Calculated properties

| formula | space group | case | measured | method | remark | result |
|---|---|---|---|---|---|---|
| PbMgSSe | Pmm2, orthorhombic | - | - | GGA-PBEsol | - | E<sub>form</sub> -0.75 eV/atom |
| PbBr<sub>2</sub> (lead dibromide) | - | 2D sheet | - | GGA-PBE | - | calculated E<sub>g</sub> (direct) 3.182 eV |
| Hg2PH | R3m | - | - | GGA-PBEsol | - | density 9.050 g/cm3; average nearest-neighbour interatomic distance 2.134 Å; a 4.162 Å; lattice parameter c 15.89 Å; mean H-site bond distance (CN = 4) 2.269 Å |
| Ga<sub>5</sub>AlN<sub>6</sub> | P3m1, trigonal | under uniaxial strain of -0.5% in the [11-20] direction | - | GFN1-xTB (tight binding) | - | volume per atom 12.8 A^3/atom |
| HfCrNbN<sub>3</sub> | I4mm, tetragonal | at the lattice parameters of HfTiNbN<sub>3</sub> | - | GGA-PBE | doubtful | intraband plasma frequency ω<sub>p</sub> (E ∥ c) 1.992 eV; product of resistivity and electron mean free path along the c direction 58.42 10⁻¹⁶ Ω m² |
| MoCSi | I4mm, tetragonal | - | - | GGA-PBEsol | - | E<sub>form</sub> 0.32 eV/atom |
| BaCaSi4 | P2/m | -1% uniaxial strain along [010] | - | PET-OMAD-S (machine-learned potential) | - | strain energy 0.505 meV/atom; uniaxial stress (+ tensile, − compressive) -0.755 GPa |
| bcc elemental iron | Im-3m, cubic | - | shear modulus = 84 GPa (α, bcc), Young's modulus = 210 GPa (α, 293 K), C11 = 226 GPa (α, 298 K) | GGA-PBEsol | - | density of states at the Fermi level 0.941 states/eV per atom; mean carrier speed at the Fermi energy 4.204 10⁵ m/s; spin polarization P close to the Fermi level 46.46 %; G<sub>Hill</sub> 102.2 GPa; Young's modulus E in the Hill approximation 264.8 GPa; elastic modulus C<sub>11</sub> 316.6 GPa |
| Na<sub>2</sub>Be<sub>2</sub>O<sub>3</sub> | P2<sub>1</sub>/c, monoclinic | [001], [010] shear strain component = +1.12% | - | r²SCAN | - | strain energy 0.311 meV/atom; shear stress 0.997 GPa |
| Sc3Mn2FeO9 | P-1 | - | - | PBE+U | - | volume per atom 11.0 A^3/atom |
| TiWO<sub>5</sub> | Amm2, orthorhombic | +1.5% biaxial (100) strain at constant perpendicular cell length | - | LDA | - | DOS near E<sub>F</sub> (about ±0.2 eV) 0.088 states/eV per atom; strain energy 9.213 meV/atom; average of the two in-plane principal stresses (tension taken as positive) 7.470 GPa |
| ZnS (zinc(II) sulfide) | P6<sub>3</sub>/mmc, hexagonal | - | ZnS (β, F-43m): band gap = 3.6 eV (0 K) | GGA-PBEsol | - | calculated E<sub>g</sub> (direct) 1.751 eV |
| vacancy-ordered double perovskite cesium hexachloropalladate | - | - | - | r²SCAN | doubtful | harmonic mean of the directional hole effective masses 2.506 m0 |
| Sc<sub>2</sub>In<sub>3</sub>AlN<sub>6</sub> | Fmmm, orthorhombic | [010], [001] shear strain component = +0.75% | - | GGA-PBE | - | electron band mass 0.12 m0 |
| Co<sub>6</sub>ZrSiGe<sub>5</sub> | P6mm, hexagonal | under biaxial strain of -3% in the (0001) plane | - | GGA-PBEsol | - | strain energy 29.91 meV/atom; average of the two in-plane principal stresses (tension taken as positive) -13.32 GPa |
| Ga2NAs | P3m1 | +1% biaxial strain in the (10-10) plane | - | PBE+D3 | - | volume per atom 17.3 A^3/atom |
| Cs<sub>2</sub>SeBr<sub>6</sub> (cesium hexabromoselenate(IV)) | Fm-3m, cubic | under biaxial strain of -1% in the (001) plane | - | WC | - | calculated band gap E<sub>g</sub> 1.65 eV |
| NiAs-type chromium monoantimonide | - | - | - | RPBE | - | net spin moment 1.42 Bohr magnetons per atom |
| ScAlO<sub>3</sub> (scandium orthoaluminate) | Cm, monoclinic | under biaxial strain of -1.5% in the (100) plane | unstrained ScAlO3 (Pnma): volume = 9.30 Å³/atom (293 K, diffraction) | PET-OMat-S+D3(BJ) (machine-learned potential) | - | volume per atom 11.0 A^3/atom |
| In3AlO6 | R3 | +0.8% biaxial strain in the (0001) plane | - | GGA-PBE | - | electron band mass 0.19 m0 |
| RbMgNdHg | F-43m | - | - | PET-OMat-S (machine-learned potential) | not the ground state; without LO-TO splitting | highest Γ-point phonon frequency 150 cm⁻¹ |
| FeTaO4 | F222 | -1.6% uniaxial strain along [100] | - | GGA-PBEsol | - | net spin moment 0.00 Bohr magnetons per atom |
| BiSbTe<sub>3</sub> | - | 2D sheet, biaxial strain ε<sub>∥</sub> = +0.75% | - | HSE06@PBE | - | conduction band minimum below the vacuum level 4.21 eV |
| LiInSe<sub>2</sub> (LISe) | Pna2<sub>1</sub>, orthorhombic | -3% biaxial (010) strain at constant perpendicular cell length | - | PBEsol+D3 | - | electron band mass 0.21 m0 |